r2SCAN meta-GGA run on rhombohedral ordered Ge₀.₂₅Si₀.₇₅ (R3m), Ga_Si (next to 4 Si), biaxial ε∥ = +1% in (0001) ({111} in cubic indices), 4.17% Ga finished: calculated largest gap near EF = 0.650 eV, calculated HOMO-LUMO gap = 0.000 eV
HSE06@PBE run on cubic AlSb, (110) slab, 4.4-Å-thick slab finished: calculated lowest direct bandgap = 2.148 eV [experiment: AlSb (F-43m): smallest direct gap = 2.22 eV (single crystal, 300 K, p-type, electroreflectance)]
DFT (PBE) run on tetragonal K₂AlF₅ (P4/mmm) finished: cell volume per atom = 17 Å3/atom [experiment: volume = 16.45 Å³/atom (diffraction)]
AM05 run on rhombohedral NbSiC₂ (R3m), neutral Cuᵢ, 28-site supercell, all Δμ = 0 relative to the elemental phases (remark: doubtful: it includes the strain energy of another functional's geometry) finished: formation energy = 0.9 eV
SevenNet-l3i5+D3(BJ) (machine-learned potential) run on cubic ordered Al₀.₇₅Ga₀.₂₅N (Pm-3m), O_N (next to 6 Al), 1 out of 16 finished: ΔE_sub = -1.2 eV
MACE-MPA-0 (machine-learned potential) run on trigonal Ba₂SrZrSn₂O₉ (P3m1) finished: incompressibility = 137 GPa
vdW-DF-cx run on La3YO4I4 (I4mm) finished: cell volume per atom = 25 Å3/atom
DFT-LDA run on Pt2Mo-type VNi₂ (Immm), (001) slab, 3.7-Å-thick slab finished: average DOS within approximately ±0.2 eV of the Fermi level = 2.026 states/eV per atom
DFT-LDA run on W4Ag (I4/mmm), (110) surface, 4.6 Å film (remark: doubtful: it includes the strain energy of another functional's geometry) finished: surface energy γ = 2.8 J/m2
DFT-LDA run on TaNbRu6 (P4/mmm), neutral Ru vacancy (next to 4 Nb and 8 Ru), 32-atom cell finished: average outward displacement of the defect's nearest neighbors = -0.014 Å, maximum host-atom displacement = 0.037 Å
DFT (PBEsol) run on rhombohedral PbCdTe₂ (R-3m), (11-20) slab, 6.6-Å-thick slab finished: E_vac − E_CBM = 4.5 eV
MACE-MPA-0+D3(BJ) (machine-learned potential) run on rhombohedral ordered Mg₀.₅Zn₀.₅O (R-3m), (11-20) slab, 9.0-Å-thick slab finished: surface energy γ = 2.2 J/m2
DFT-LDA run on monoclinic ordered HfSe₁.₅S₀.₅ (Cm) (remark: doubtful: it includes the strain energy of another functional's geometry) finished: enthalpy of mixing ΔH_mix from the P-3m1 end members HfS₂ and HfSe₂ = 1.056 meV/atom
DFT (PBE) run on hexagonal CdSe, As_Se, 1 out of 18 finished: lattice parameter a = 4.377 Å, lattice parameter c = 7.166 Å, mean distance between the dopant and its 4 nearest neighbours = 2.616 Å, per-atom volume change ΔV/V0 = -0.114 %
DFT-LDA run on zinc-blende InP, (110) slab, 10.3-Å-thick slab finished: E_vac − E_CBM = 4.4 eV [experiment: electron affinity = 4.38 eV (single crystal, (110) face, photoelectric threshold minus gap)]
revPBE run on Ni2Ag3 (C2/m), (100) surface, 7.6 Å film (remark: doubtful) finished: average DOS within approximately ±0.2 eV of the Fermi level = 0.869 states/eV per atom, spin polarisation near the Fermi level = -27.47 %